Relaxed structures from a DFT study of Li on Zr's site in ZrSiO4 (I41/amd)

They can include metastable forms and reference structures, such as a clean host or a free molecule. Learned potentials proposed many of the starting structures, and made any amorphous part.

A periodic cell (LiO64Si16Zr15, charge -3), relaxed in r2SCAN with forces of up to 0.16 eV/Å left:
96
Lattice="6.6226 -6.6226 5.988 6.6226 6.6226 5.988 -6.6226 -6.6226 5.988" pbc="T T T"
O -1.229 -1.659 2.683
O 1.229 -1.658 2.684
Si 0 -1.658 3.741
Zr 3.321 1.663 3.743
O 3.32 -2.874 4.162
O 3.319 -0.439 4.161
O 0 -2.886 4.8
O 0 -0.43 4.799
Zr 0.001 -4.976 5.232
Si 3.33 -1.656 5.259
O -4.514 -4.979 5.657
O -2.085 -4.964 5.671
O 2.086 -4.964 5.671
O 4.515 -4.978 5.657
O 2.085 1.651 5.671
O 4.516 1.664 5.658
O 2.048 -1.658 6.266
O 4.494 -1.655 6.35
Si -3.31 -4.969 6.736
Si 3.311 -4.969 6.736
Zr -0.001 -1.653 6.749
Li 6.63 -1.631 6.733
Si 3.31 1.655 6.735
Zr 6.623 4.965 6.724
O 0.001 -3.752 7.15
O 6.625 -3.787 7.122
O 6.623 0.473 7.122
O 0.001 -6.182 7.173
O 6.623 -6.232 7.206
O 6.622 2.915 7.205
O -3.315 -6.194 7.801
O 3.315 -6.194 7.8
O -3.302 -3.765 7.815
O 3.302 -3.765 7.815
O 3.301 0.451 7.814
O 3.315 2.88 7.8
Zr -3.304 -8.281 8.235
Zr 3.304 -8.281 8.239
Si 0.001 -4.957 8.242
Si 6.623 -4.951 8.214
Zr 3.407 -1.657 8.187
Si 6.623 1.636 8.216
O -1.223 -8.276 8.621
O 1.223 -8.277 8.62
O -1.226 -1.657 8.654
O 1.227 -1.657 8.655
O 5.313 -1.656 8.834
O 7.931 -1.656 8.834
O 5.406 -4.96 9.311
O 7.841 -4.961 9.311
O -1.237 -4.933 9.281
O 1.238 -4.932 9.281
O 5.403 1.645 9.31
O 7.842 1.646 9.31
Si 0.001 -8.279 9.726
Zr 3.305 -4.959 9.732
Si 0 -1.656 9.73
Si 6.622 -1.657 9.734
Zr 3.3 1.647 9.729
Zr 9.944 1.646 9.728
O 3.303 -9.498 10.15
O 3.304 -7.06 10.149
O 3.275 -2.893 10.177
O 9.97 -2.893 10.177
O 3.276 -0.42 10.178
O 9.97 -0.42 10.178
O 0 -9.589 10.623
O 0.001 -6.972 10.629
O 0 -2.883 10.805
O 6.623 -2.88 10.839
O 0 -0.431 10.807
O 6.623 -0.435 10.84
Si 3.293 -8.279 11.245
Zr 6.621 -4.963 11.225
Si 3.301 -1.657 11.219
Si 9.945 -1.657 11.218
Zr 0.001 -11.494 11.269
Zr 0 -5.062 11.266
O 2.107 -4.958 11.646
O 4.538 -4.971 11.659
O 2.129 -8.278 12.337
O 4.574 -8.281 12.253
O 2.096 -1.657 12.309
O 4.527 -1.656 12.286
O 8.72 -1.656 12.286
O 11.149 -1.657 12.31
Si 3.313 -4.967 12.723
Zr 6.622 -1.658 12.725
O 6.623 -6.183 13.138
O 6.623 -3.752 13.163
O 3.32 -6.172 13.802
O 3.307 -3.742 13.788
Zr 3.217 -8.278 14.177
Si 6.623 -4.978 14.23
O 5.386 -5.005 15.27
O 7.86 -5.005 15.27

A periodic cell (LiO64Si16Zr15, charge +1), relaxed in r2SCAN with forces of up to 0.31 eV/Å left:
96
Lattice="6.6226 -6.6226 5.988 6.6226 6.6226 5.988 -6.6226 -6.6226 5.988" pbc="T T T"
O -1.234 -1.502 2.623
O 1.234 -1.503 2.622
Si 0 -1.595 3.653
Zr 3.301 1.668 3.748
O 0 -3.176 4.112
O 3.268 -2.872 4.147
O 3.332 -0.428 4.189
O 0.001 -0.597 4.903
Si 3.275 -1.667 5.241
Zr 0 -5.14 5.314
O -4.51 -4.976 5.672
O -2.07 -4.961 5.689
O 2.069 -4.961 5.689
O 4.511 -4.976 5.672
O 4.58 1.649 5.694
O 2.113 1.661 5.676
O 6.607 -0.302 6.024
O 2.016 -1.725 6.27
O 4.471 -1.651 6.333
Si -3.303 -4.958 6.749
Si 3.303 -4.958 6.749
Zr 6.622 5.077 6.71
Si 3.335 1.653 6.75
Li 6.654 -2.03 6.902
Zr 0 -1.585 6.864
O 0.001 -3.719 7.074
O -0.002 -6.176 7.224
O 6.623 -6.193 7.176
O 6.624 -3.814 7.191
O 6.622 2.89 7.252
O -3.278 -6.176 7.826
O 3.276 -6.175 7.826
O -3.328 -3.742 7.823
O 3.328 -3.741 7.822
O 3.261 0.43 7.808
O 3.356 2.88 7.812
Zr -3.31 -8.273 8.227
Zr 3.309 -8.272 8.226
Si -0.001 -4.886 8.219
Zr 3.398 -1.644 8.243
Si 6.622 -4.984 8.261
O -1.222 -8.273 8.679
O 1.221 -8.27 8.679
O -1.223 -1.612 8.686
O 1.224 -1.612 8.686
Si 6.622 2.326 8.747
O 5.35 -1.645 8.78
O 7.897 -1.65 8.782
O -1.212 -4.843 9.3
O 1.21 -4.845 9.301
O 5.372 1.488 9.282
O 7.872 1.487 9.28
O 5.412 -5.032 9.353
O 7.832 -5.032 9.353
Si -0.001 -8.39 9.718
Zr 3.32 -4.956 9.735
Si 6.623 -1.684 9.733
Si 0 -1.559 9.747
Zr 3.297 1.641 9.745
Zr 9.947 1.639 9.746
O 3.355 -9.493 10.136
O 3.292 -7.052 10.176
O 3.297 -2.891 10.182
O 9.95 -2.892 10.183
O 3.306 -0.433 10.178
O 9.94 -0.434 10.178
O -0.003 -6.906 10.634
O 0.002 -9.505 10.802
O 6.621 -2.912 10.824
O -0.001 -2.779 10.832
O -0.001 -0.361 10.821
O 6.623 -0.505 10.887
Si 3.347 -8.289 11.231
Zr -0.002 -4.766 11.187
Si 3.316 -1.659 11.233
Si 9.929 -1.66 11.234
Zr 0 -11.491 11.305
Zr 6.622 -4.96 11.251
O 2.038 -4.978 11.683
O 4.507 -4.961 11.663
O 2.154 -8.274 12.324
O 4.608 -8.346 12.259
O 2.095 -1.65 12.3
O 4.533 -1.662 12.315
O 8.711 -1.664 12.314
O 11.15 -1.651 12.301
Si 3.284 -4.971 12.737
Zr 6.623 -1.686 12.743
O 6.621 -6.149 13.17
O 6.622 -3.736 13.167
O 3.359 -6.193 13.796
O 3.264 -3.744 13.799
Zr 3.227 -8.268 14.231
Si 6.622 -4.937 14.26
O 5.392 -4.933 15.303
O 7.852 -4.935 15.303

A periodic cell (LiO64Si16Zr15, charge +3), relaxed in r2SCAN with forces of up to 0.26 eV/Å left:
96
Lattice="6.6226 -6.6226 5.988 6.6226 6.6226 5.988 -6.6226 -6.6226 5.988" pbc="T T T"
O -1.213 -1.703 2.672
O 1.214 -1.702 2.672
Si 0 -1.649 3.755
Zr 3.295 1.666 3.756
O 3.324 -2.877 4.174
O 3.337 -0.434 4.176
O 0.001 -2.944 4.732
O 0.001 -0.451 4.835
Si 3.318 -1.654 5.247
Zr -0.001 -4.996 5.348
O -4.535 -4.987 5.683
O -2.093 -4.965 5.686
O 2.093 -4.965 5.685
O 4.534 -4.987 5.683
O 4.582 1.638 5.683
O 2.115 1.667 5.674
O 2.075 -1.675 6.294
O 4.521 -1.64 6.34
Zr 0.001 -1.624 6.749
Si 3.339 1.658 6.743
Zr 6.622 5.035 6.727
Si -3.316 -4.966 6.757
Si 3.314 -4.965 6.756
Li 6.636 -2.083 6.781
O 0.001 -3.72 7.148
O 6.622 2.794 7.107
O -0.001 -6.18 7.205
O 6.622 -6.245 7.226
O 6.623 -3.835 7.186
O -3.311 -6.184 7.829
O 3.309 -6.183 7.829
O -3.331 -3.74 7.819
O 3.33 -3.739 7.818
O 3.306 0.446 7.82
O 3.34 2.884 7.811
Zr -3.315 -8.273 8.234
Zr 3.315 -8.273 8.238
Si -0.001 -4.927 8.225
Zr 3.355 -1.642 8.236
Si 6.622 -5.003 8.274
Si 6.622 2.114 8.511
O -1.225 -8.286 8.665
O 1.225 -8.282 8.666
O -1.224 -1.606 8.656
O 1.225 -1.605 8.656
O 5.347 -1.557 8.787
O 7.905 -1.563 8.792
O 5.404 -4.998 9.344
O 7.84 -4.998 9.345
O -1.22 -4.89 9.293
O 1.218 -4.892 9.294
O 5.371 1.644 9.314
O 7.871 1.639 9.312
Si 0 -8.437 9.686
Zr 3.327 -4.956 9.745
Si 0 -1.56 9.714
Si 6.624 -1.626 9.749
Zr 3.257 1.662 9.744
Zr 9.987 1.661 9.744
O 3.299 -9.5 10.162
O 3.289 -7.056 10.165
O 3.285 -2.881 10.173
O 9.963 -2.883 10.174
O 3.3 -0.425 10.18
O 9.947 -0.425 10.18
O -0.004 -6.947 10.612
O 0.001 -9.538 10.793
O 6.621 -2.866 10.817
O 0 -2.785 10.796
O -0.001 -0.38 10.823
O 6.623 -0.421 10.859
Zr -0.002 -4.773 11.111
Si 3.306 -8.277 11.235
Si 3.309 -1.662 11.238
Si 9.937 -1.663 11.237
Zr 0 -11.547 11.287
Zr 6.621 -4.943 11.256
O 2.036 -4.988 11.672
O 4.505 -4.955 11.662
O -0.009 -6.975 11.958
O 2.105 -8.264 12.329
O 4.55 -8.298 12.281
O 2.083 -1.652 12.306
O 4.531 -1.654 12.308
O 8.716 -1.655 12.308
O 11.161 -1.652 12.307
Si 3.28 -4.965 12.731
Zr 6.623 -1.658 12.715
O 6.622 -6.17 13.147
O 6.622 -3.732 13.166
O 3.314 -6.178 13.808
O 3.279 -3.739 13.799
Zr 3.272 -8.266 14.224
Si 6.622 -4.961 14.228
O 5.401 -4.96 15.293
O 7.842 -4.961 15.293

A periodic cell (LiO64Si16Zr15, charge -2, atomic moments summing to 0.9 μB), relaxed in r2SCAN with forces of up to 0.18 eV/Å left:
96
Lattice="6.6226 -6.6226 5.988 6.6226 6.6226 5.988 -6.6226 -6.6226 5.988" pbc="T T T"
O -1.228 -1.659 2.681
O 1.227 -1.658 2.682
Si -0.001 -1.658 3.742
Zr 3.317 1.66 3.742
O 3.324 -2.875 4.165
O 3.323 -0.438 4.166
O -0.001 -2.885 4.803
O -0.001 -0.431 4.802
Zr 0 -4.971 5.232
Si 3.33 -1.657 5.257
O -4.518 -4.982 5.661
O -2.085 -4.967 5.669
O 2.086 -4.967 5.668
O 4.519 -4.98 5.66
O 2.086 1.653 5.668
O 4.52 1.666 5.662
O 2.056 -1.658 6.274
O 4.505 -1.651 6.348
Si -3.308 -4.971 6.736
Si 3.309 -4.97 6.736
Zr -0.001 -1.654 6.742
Li 6.627 -1.637 6.738
Si 3.308 1.657 6.736
Zr 6.624 4.965 6.731
O 6.627 -3.777 7.122
O 6.626 0.46 7.124
O 0.001 -6.183 7.173
O 6.623 -6.223 7.198
O 0 -3.752 7.152
O 6.622 2.905 7.196
O -3.312 -6.193 7.804
O 3.312 -6.193 7.803
O -3.3 -3.76 7.81
O 3.3 -3.761 7.811
O 3.298 0.448 7.811
O 3.312 2.879 7.803
Zr -3.311 -8.281 8.234
Zr 3.31 -8.28 8.239
Si 0.001 -4.959 8.24
Si 6.623 -4.95 8.215
Zr 3.379 -1.656 8.194
Si 6.623 1.634 8.217
O -1.224 -8.277 8.623
O 1.224 -8.277 8.621
O -1.223 -1.657 8.653
O 1.224 -1.657 8.653
O 5.319 -1.657 8.829
O 7.927 -1.657 8.829
O 5.404 -4.956 9.306
O 7.843 -4.957 9.306
O -1.233 -4.939 9.289
O 1.234 -4.938 9.289
O 5.402 1.641 9.305
O 7.843 1.642 9.306
Si 0.001 -8.279 9.716
Zr 3.308 -4.961 9.731
Si 0 -1.656 9.729
Si 6.623 -1.656 9.742
Zr 3.305 1.649 9.731
Zr 9.94 1.649 9.729
O 3.298 -9.499 10.153
O 3.3 -7.059 10.154
O 3.281 -2.889 10.17
O 9.965 -2.89 10.17
O 3.28 -0.424 10.171
O 9.967 -0.424 10.171
O 0 -9.583 10.629
O 0.001 -6.977 10.633
O 0 -2.88 10.806
O 6.623 -2.882 10.835
O 0 -0.434 10.808
O 6.624 -0.433 10.838
Si 3.293 -8.28 11.243
Zr 6.62 -4.967 11.224
Si 3.303 -1.656 11.219
Si 9.944 -1.657 11.219
Zr 0.002 -11.525 11.266
Zr 0.001 -5.031 11.264
O 2.104 -4.956 11.649
O 4.537 -4.969 11.656
O 2.117 -8.274 12.334
O 4.564 -8.281 12.263
O 2.095 -1.657 12.307
O 4.528 -1.656 12.286
O 8.719 -1.657 12.286
O 11.15 -1.658 12.308
Si 3.315 -4.965 12.724
Zr 6.622 -1.657 12.721
O 6.623 -6.183 13.14
O 6.624 -3.751 13.162
O 3.323 -6.175 13.799
O 3.31 -3.743 13.791
Zr 3.246 -8.277 14.183
Si 6.623 -4.977 14.229
O 5.39 -4.998 15.278
O 7.856 -4.999 15.277

A periodic cell (LiO64Si16Zr15, atomic moments summing to 0.9 μB), relaxed in r2SCAN with forces of up to 0.38 eV/Å left:
96
Lattice="6.6226 -6.6226 5.988 6.6226 6.6226 5.988 -6.6226 -6.6226 5.988" pbc="T T T"
O -1.228 -1.502 2.614
O 1.229 -1.499 2.613
Si 0.001 -1.581 3.651
Zr 3.302 1.657 3.752
O 0.002 -3.163 4.111
O 3.269 -2.877 4.143
O 3.317 -0.435 4.183
O 0 -0.571 4.883
Zr 0.001 -5.137 5.317
Si 3.275 -1.673 5.253
O -4.508 -4.971 5.674
O -2.067 -4.964 5.691
O 2.068 -4.967 5.691
O 4.51 -4.969 5.676
O 4.594 1.635 5.703
O 2.119 1.66 5.678
O 6.651 -0.284 6.04
O 1.991 -1.735 6.251
O 4.452 -1.66 6.343
Zr 6.622 5.087 6.707
Si -3.3 -4.961 6.752
Si 3.301 -4.964 6.752
Si 3.342 1.649 6.753
Li 6.541 -2.043 6.876
Zr 0.002 -1.582 6.853
O 0.002 -3.728 7.077
O -0.001 -6.179 7.225
O 6.623 -6.188 7.178
O 6.625 -3.817 7.189
O 6.626 2.899 7.251
O -3.279 -6.184 7.822
O 3.281 -6.186 7.821
O -3.315 -3.762 7.838
O 3.314 -3.763 7.838
O 3.263 0.434 7.814
O 3.359 2.88 7.809
Zr -3.314 -8.273 8.242
Zr 3.313 -8.274 8.235
Si 0.001 -4.89 8.22
Zr 3.414 -1.658 8.212
Si 6.624 -4.977 8.264
O -1.22 -8.262 8.689
O 1.22 -8.263 8.692
O -1.228 -1.605 8.677
O 1.226 -1.606 8.678
O 5.346 -1.649 8.781
O 7.904 -1.648 8.791
Si 6.624 2.339 8.75
O -1.205 -4.855 9.307
O 1.206 -4.856 9.307
O 5.375 1.5 9.284
O 7.869 1.497 9.283
O 5.413 -5.024 9.353
O 7.835 -5.025 9.353
Si -0.002 -8.386 9.729
Zr 3.323 -4.965 9.736
Si 6.622 -1.684 9.725
Si -0.001 -1.545 9.728
Zr 3.296 1.632 9.742
Zr 9.949 1.63 9.745
O 3.356 -9.495 10.131
O 3.311 -7.058 10.169
O 3.296 -2.902 10.189
O 9.953 -2.904 10.191
O 3.307 -0.429 10.184
O 9.942 -0.431 10.184
O -0.004 -6.9 10.661
O -0.005 -9.502 10.811
O 6.62 -2.91 10.829
O -0.001 -2.766 10.82
O -0.001 -0.355 10.817
O 6.619 -0.502 10.888
Si 3.35 -8.293 11.241
Zr 6.626 -4.962 11.241
Zr 0.002 -4.737 11.18
Si 3.317 -1.662 11.228
Si 9.93 -1.664 11.229
Zr 0 -11.484 11.311
O 2.036 -4.98 11.684
O 4.508 -4.961 11.666
O 4.634 -8.356 12.239
O 2.168 -8.278 12.327
O 2.093 -1.654 12.297
O 4.532 -1.666 12.319
O 8.712 -1.666 12.316
O 11.153 -1.655 12.297
Si 3.283 -4.972 12.739
Zr 6.624 -1.686 12.741
O 6.623 -6.139 13.166
O 6.623 -3.732 13.172
O 3.357 -6.187 13.8
O 3.265 -3.742 13.797
Zr 3.203 -8.281 14.2
Si 6.623 -4.935 14.262
O 5.392 -4.927 15.302
O 7.853 -4.926 15.305

A periodic cell (LiO64Si16Zr15, charge +2, atomic moments summing to 0.9 μB), relaxed in r2SCAN with forces of up to 0.27 eV/Å left:
96
Lattice="6.6226 -6.6226 5.988 6.6226 6.6226 5.988 -6.6226 -6.6226 5.988" pbc="T T T"
O -1.237 -1.496 2.624
O 1.237 -1.497 2.624
Si 0 -1.592 3.652
Zr 3.301 1.663 3.753
O 0.001 -3.174 4.106
O 3.271 -2.871 4.162
O 3.352 -0.427 4.207
O 0.001 -0.602 4.907
Si 3.275 -1.666 5.248
Zr -0.003 -5.126 5.317
O -4.513 -4.981 5.671
O -2.073 -4.963 5.689
O 2.071 -4.963 5.687
O 4.511 -4.982 5.671
O 2.112 1.665 5.677
O 4.579 1.658 5.689
O 6.615 -0.291 6.006
O 2.033 -1.72 6.295
O 4.494 -1.693 6.346
Si -3.306 -4.961 6.75
Si 3.303 -4.963 6.749
Si 3.337 1.656 6.748
Zr 6.623 5.075 6.713
Li 6.664 -2.062 6.766
Zr -0.001 -1.582 6.854
O 0.001 -3.71 7.069
O -0.002 -6.169 7.225
O 6.622 -6.186 7.174
O 6.62 -3.8 7.208
O 6.622 2.895 7.243
O -3.277 -6.172 7.833
O 3.275 -6.172 7.833
O -3.339 -3.729 7.812
O 3.332 -3.732 7.812
O 3.275 0.418 7.794
O 3.354 2.876 7.818
Zr -3.306 -8.269 8.224
Zr 3.307 -8.269 8.228
Si -0.002 -4.88 8.217
Zr 3.334 -1.648 8.241
Si 6.621 -4.987 8.27
O -1.222 -8.278 8.679
O 1.221 -8.274 8.678
O -1.221 -1.609 8.69
O 1.221 -1.608 8.69
Si 6.622 2.325 8.736
O 5.356 -1.618 8.795
O 7.888 -1.624 8.79
O -1.215 -4.831 9.296
O 1.212 -4.833 9.296
O 5.371 1.488 9.281
O 7.873 1.487 9.28
O 5.409 -5.034 9.357
O 7.833 -5.034 9.358
Si 0 -8.394 9.716
Zr 3.319 -4.962 9.745
Zr 3.301 1.648 9.743
Zr 9.943 1.646 9.741
Si 6.626 -1.682 9.767
Si 0 -1.554 9.754
O 3.355 -9.494 10.148
O 3.272 -7.05 10.196
O 3.306 -2.884 10.169
O 9.942 -2.883 10.169
O 3.331 -0.444 10.165
O 9.918 -0.445 10.166
O -0.003 -6.902 10.621
O 0.003 -9.508 10.806
O 6.622 -2.916 10.829
O -0.001 -2.772 10.832
O -0.001 -0.358 10.824
O 6.623 -0.5 10.893
Si 3.352 -8.289 11.234
Zr -0.001 -4.76 11.18
Si 3.324 -1.666 11.238
Si 9.923 -1.666 11.238
Zr -0.001 -11.505 11.3
Zr 6.62 -4.974 11.258
O 2.04 -4.966 11.679
O 4.508 -4.956 11.666
O 2.131 -8.315 12.329
O 4.592 -8.342 12.282
O 4.538 -1.665 12.317
O 8.708 -1.666 12.317
O 2.097 -1.648 12.294
O 11.148 -1.649 12.297
Si 3.282 -4.968 12.737
Zr 6.622 -1.684 12.756
O 6.622 -6.155 13.174
O 6.622 -3.738 13.171
O 3.344 -6.205 13.783
O 3.265 -3.745 13.807
Zr 3.288 -8.27 14.227
Si 6.622 -4.941 14.261
O 5.39 -4.945 15.304
O 7.855 -4.947 15.303

A periodic cell (LiO64Si16Zr15, charge +2, atomic moments summing to 2.6 μB), relaxed in r2SCAN with forces of up to 0.15 eV/Å left:
96
Lattice="6.6226 -6.6226 5.988 6.6226 6.6226 5.988 -6.6226 -6.6226 5.988" pbc="T T T"
O -1.231 -1.497 2.612
O 1.232 -1.497 2.612
Si 0 -1.584 3.649
Zr 3.303 1.652 3.752
O 0 -3.166 4.104
O 3.264 -2.878 4.162
O 3.321 -0.439 4.201
O 0 -0.586 4.897
Zr -0.001 -5.126 5.312
Si 3.279 -1.676 5.259
O -4.516 -4.984 5.677
O -2.072 -4.97 5.685
O 2.071 -4.971 5.684
O 4.514 -4.985 5.676
O 2.11 1.667 5.675
O 4.582 1.655 5.687
O 6.62 -0.26 6.029
O 2.017 -1.728 6.292
O 4.475 -1.669 6.357
Si 3.3 -4.973 6.749
Si 3.338 1.655 6.744
Zr 6.622 5.078 6.704
Si -3.302 -4.972 6.751
Li 6.674 -2.059 6.754
Zr -0.003 -1.577 6.854
O 0.001 -3.711 7.064
O -0.001 -6.166 7.226
O 6.622 -6.181 7.173
O 6.62 -3.794 7.205
O 6.622 2.901 7.236
O -3.28 -6.188 7.83
O 3.277 -6.187 7.829
O -3.316 -3.758 7.826
O 3.315 -3.756 7.823
O 3.272 0.419 7.792
O 3.357 2.873 7.818
Zr -3.31 -8.277 8.232
Zr 3.311 -8.277 8.235
Si -0.001 -4.876 8.216
Zr 3.332 -1.663 8.215
Si 6.621 -4.983 8.269
O -1.223 -8.259 8.7
O 1.222 -8.257 8.699
O -1.226 -1.601 8.684
O 1.221 -1.601 8.686
Si 6.622 2.334 8.733
O 5.361 -1.647 8.798
O 7.88 -1.65 8.792
O -1.212 -4.833 9.298
O 1.212 -4.832 9.298
O 5.373 1.492 9.276
O 7.871 1.49 9.275
O 5.412 -5.031 9.355
O 7.831 -5.031 9.354
Si 0 -8.39 9.73
Zr 3.319 -4.973 9.742
Si -0.003 -1.536 9.741
Zr 3.303 1.637 9.74
Zr 9.942 1.634 9.738
Si 6.624 -1.686 9.78
O 3.36 -9.5 10.148
O 3.302 -7.06 10.186
O 3.325 -2.886 10.162
O 9.92 -2.887 10.163
O 3.332 -0.442 10.165
O 9.914 -0.441 10.165
O 0 -6.89 10.666
O 0.002 -9.496 10.825
O 6.621 -2.917 10.836
O -0.002 -2.759 10.819
O -0.002 -0.346 10.819
O 6.623 -0.5 10.898
Si 3.34 -8.298 11.247
Zr 0 -4.728 11.174
Si 3.33 -1.664 11.233
Si 9.915 -1.665 11.232
Zr -0.001 -11.506 11.297
Zr 6.621 -4.979 11.264
O 2.038 -4.969 11.676
O 4.51 -4.955 11.664
O 2.151 -8.294 12.344
O 4.604 -8.348 12.277
O 2.095 -1.656 12.285
O 4.542 -1.667 12.321
O 8.704 -1.668 12.321
O 11.148 -1.657 12.286
Si 3.283 -4.968 12.734
Zr 6.622 -1.676 12.764
O 6.622 -6.149 13.175
O 6.623 -3.728 13.178
O 3.351 -6.201 13.783
O 3.264 -3.747 13.806
Zr 3.284 -8.285 14.199
Si 6.622 -4.934 14.261
O 5.394 -4.933 15.308
O 7.852 -4.935 15.307

A periodic cell (LiO64Si16Zr15, charge -3), relaxed in r2SCAN with forces of up to 0.20 eV/Å left:
96
Lattice="6.6226 -6.6226 5.988 6.6226 6.6226 5.988 -6.6226 -6.6226 5.988" pbc="T T T"
O -1.236 -1.652 2.7
O 1.221 -1.651 2.697
Si -0.006 -1.648 3.757
Zr 3.312 1.674 3.758
O 3.314 -2.864 4.178
O 3.306 -0.429 4.178
O -0.001 -2.876 4.816
O -0.002 -0.417 4.811
Zr -0.007 -4.966 5.247
Si 3.321 -1.647 5.274
O -4.522 -4.969 5.672
O -2.094 -4.954 5.687
O 2.077 -4.954 5.688
O 4.506 -4.971 5.671
O 2.076 1.661 5.688
O 4.507 1.673 5.673
O 2.043 -1.649 6.287
O 4.487 -1.641 6.363
Zr 6.614 4.974 6.739
Si -3.318 -4.96 6.752
Si 3.303 -4.959 6.751
Zr -0.009 -1.643 6.764
Si 3.302 1.665 6.752
Li 6.478 -1.582 6.862
O 6.607 -3.778 7.136
O 6.603 0.481 7.144
O -0.006 -6.17 7.186
O 6.618 -6.227 7.227
O -0.008 -3.741 7.166
O 6.617 2.924 7.22
O -3.327 -6.186 7.816
O 3.306 -6.184 7.816
O -3.305 -3.756 7.832
O 3.295 -3.754 7.83
O 3.297 0.458 7.829
O 3.305 2.891 7.815
Si 6.614 -4.942 8.229
Zr 3.393 -1.648 8.206
Si 6.613 1.648 8.233
Zr -3.311 -8.272 8.251
Zr 3.295 -8.27 8.255
Si -0.007 -4.947 8.256
O -1.23 -8.253 8.639
O 1.215 -8.261 8.635
O -1.235 -1.644 8.667
O 1.22 -1.645 8.673
O 5.325 -1.646 8.821
O 7.926 -1.647 8.857
O 5.397 -4.951 9.326
O -1.243 -4.928 9.299
O 1.23 -4.922 9.297
O 7.832 -4.943 9.325
O 5.394 1.663 9.327
O 7.833 1.655 9.326
Si -0.007 -8.268 9.745
Zr 3.299 -4.952 9.748
Si -0.011 -1.646 9.745
Zr 3.294 1.659 9.743
Zr 9.935 1.655 9.743
Si 6.615 -1.647 9.754
O 3.294 -9.487 10.164
O 3.297 -7.05 10.163
O 3.276 -2.881 10.188
O 9.964 -2.884 10.191
O 3.278 -0.413 10.19
O 9.961 -0.41 10.193
O -0.015 -9.596 10.614
O -0.004 -6.963 10.65
O -0.011 -2.874 10.818
O -0.009 -0.424 10.825
O 6.606 -2.87 10.856
O 6.606 -0.424 10.855
Zr 6.612 -4.951 11.24
Si 3.296 -1.648 11.235
Si 9.936 -1.647 11.232
Zr -0.009 -11.484 11.289
Si 3.29 -8.268 11.26
Zr -0.009 -5.053 11.286
O 4.529 -4.962 11.676
O 2.098 -4.946 11.661
O 4.578 -8.271 12.26
O 2.088 -1.648 12.321
O 4.518 -1.646 12.305
O 8.711 -1.647 12.3
O 11.139 -1.647 12.327
O 2.133 -8.271 12.356
Si 3.304 -4.957 12.739
Zr 6.614 -1.646 12.742
O 6.618 -6.171 13.15
O 6.613 -3.741 13.184
O 3.311 -6.161 13.818
O 3.301 -3.732 13.804
Zr 3.205 -8.267 14.185
Si 6.615 -4.97 14.247
O 5.376 -5.008 15.285
O 7.854 -5.005 15.285
